{"formula": "RaCrSe3", "sg": "Pnma", "xc": "DFT-PBEsol", "largest atomic moment [μB]": 2.04, "magnetisation [T]": 0.00, "size of the spin polarisation at Fermi level [%]": 0.0, "lead of parallel spins over the best other order [meV per magnetic atom]": -31}
{"formula": "SnMnAg2S4", "sg": "Pmn2_1, orthorhombic", "xc": "DFT (r2SCAN)", "largest atomic moment [μB]": 4.18, "magnetisation [T]": 0.00, "lead of parallel spins over the best other order [meV per magnetic atom]": -3}
{"formula": "Ga4Ir5Co3Mn4", "sg": "P-43m, cubic", "xc": "DFT (r2SCAN)", "largest atomic moment [μB]": 3.63, "magnetisation [T]": 0.00, "size of the spin polarisation at Fermi level [%]": 0.0, "lead of parallel spins over the best other order [meV per magnetic atom]": -24.8}
{"formula": "Rb2MnBr4", "sg": "I4/mmm", "xc": "DFT (r2SCAN)", "largest atomic moment [μB]": 4.46, "magnetisation [T]": 0.00, "lead of parallel spins over the best other order [meV per magnetic atom]": -46}
{"formula": "V2AlB6", "sg": "R-3m", "xc": "DFT (r2SCAN)", "largest atomic moment [μB]": 0.85, "magnetisation [T]": 0.00, "size of the spin polarisation at Fermi level [%]": 0.0, "lead of parallel spins over the best other order [meV per magnetic atom]": -49}
{"formula": "CoCdCs2O4", "sg": "I-4, tetragonal", "xc": "DFT (r2SCAN)", "largest atomic moment [μB]": 2.94, "magnetisation [T]": 0.00, "lead of parallel spins over the best other order [meV per magnetic atom]": -34.5}
{"formula": "Cr2MnSe4", "sg": "Fd-3m, cubic", "xc": "hybrid DFT (HSE06)", "largest atomic moment [μB]": 4.37, "magnetisation [T]": 0.84, "lead of parallel spins over the best other order [meV per magnetic atom]": 38}
{"formula": "Mn4AsBr5", "sg": "C2, monoclinic", "xc": "r2SCAN+U+rVV10", "largest atomic moment [μB]": 4.40, "magnetisation [T]": 0.00, "lead of parallel spins over the best other order [meV per magnetic atom]": -40}
{"formula": "NbMnI4", "sg": "P2/m, monoclinic", "xc": "r2SCAN+U+rVV10", "largest atomic moment [μB]": 4.60, "magnetisation [T]": 0.00, "lead of parallel spins over the best other order [meV per magnetic atom]": -48}
{"formula": "sodium nickel dioxide (NaNiO2)", "sg": "P2/c, monoclinic", "xc": "r2SCAN+U", "largest atomic moment [μB]": 1.67, "magnetisation [T]": 0.00, "lead of parallel spins over the best other order [meV per magnetic atom]": -2, "measured": "NaNiO2 (monoclinic Jahn-Teller distorted layered structure, C2/m): ordered moment 1 μB (powder, for Ni, neutron diffraction)"}
{"formula": "WTlCl6", "sg": "Cm, monoclinic", "xc": "DFT (r2SCAN)", "largest atomic moment [μB]": 0.57, "magnetisation [T]": 0.00}
{"formula": "GaCoMn2", "sg": "R-3m, rhombohedral", "xc": "DFT (r2SCAN)", "largest atomic moment [μB]": 3.61, "magnetisation [T]": 0.00, "size of the spin polarisation at Fermi level [%]": 0.0, "lead of parallel spins over the best other order [meV per magnetic atom]": -91.3, "measured": "GaCoMn2 (F-43m): net moment 0.512 μB/atom (at 2 K, by magnetometry, on a single crystal)"}
{"formula": "Cs2CrVCl6", "sg": "P42/mcm", "xc": "r2SCAN+U", "largest atomic moment [μB]": 3.51, "magnetisation [T]": 0.04, "lead of parallel spins over the best other order [meV per magnetic atom]": -4}
{"formula": "Pd2MnSc", "sg": "Fm-3m, cubic", "xc": "DFT (r2SCAN)", "largest atomic moment [μB]": 4.24, "magnetisation [T]": 0.80, "size of the spin polarisation at Fermi level [%]": 3, "lead of parallel spins over the best other order [meV per magnetic atom]": 14}
{"formula": "Co11O16", "sg": "C2/m, monoclinic", "xc": "r2SCAN+U", "largest atomic moment [μB]": 2.72, "magnetisation [T]": 0.67, "size of the spin polarisation at Fermi level [%]": 100, "lead of parallel spins over the best other order [meV per magnetic atom]": 460.3}
{"formula": "Al3Pd2Np", "sg": "P6/mmm, hexagonal", "xc": "DFT-PBE", "largest atomic moment [μB]": 3.61, "magnetisation [T]": 0.00, "size of the spin polarisation at Fermi level [%]": 0.0, "lead of parallel spins over the best other order [meV per magnetic atom]": -30}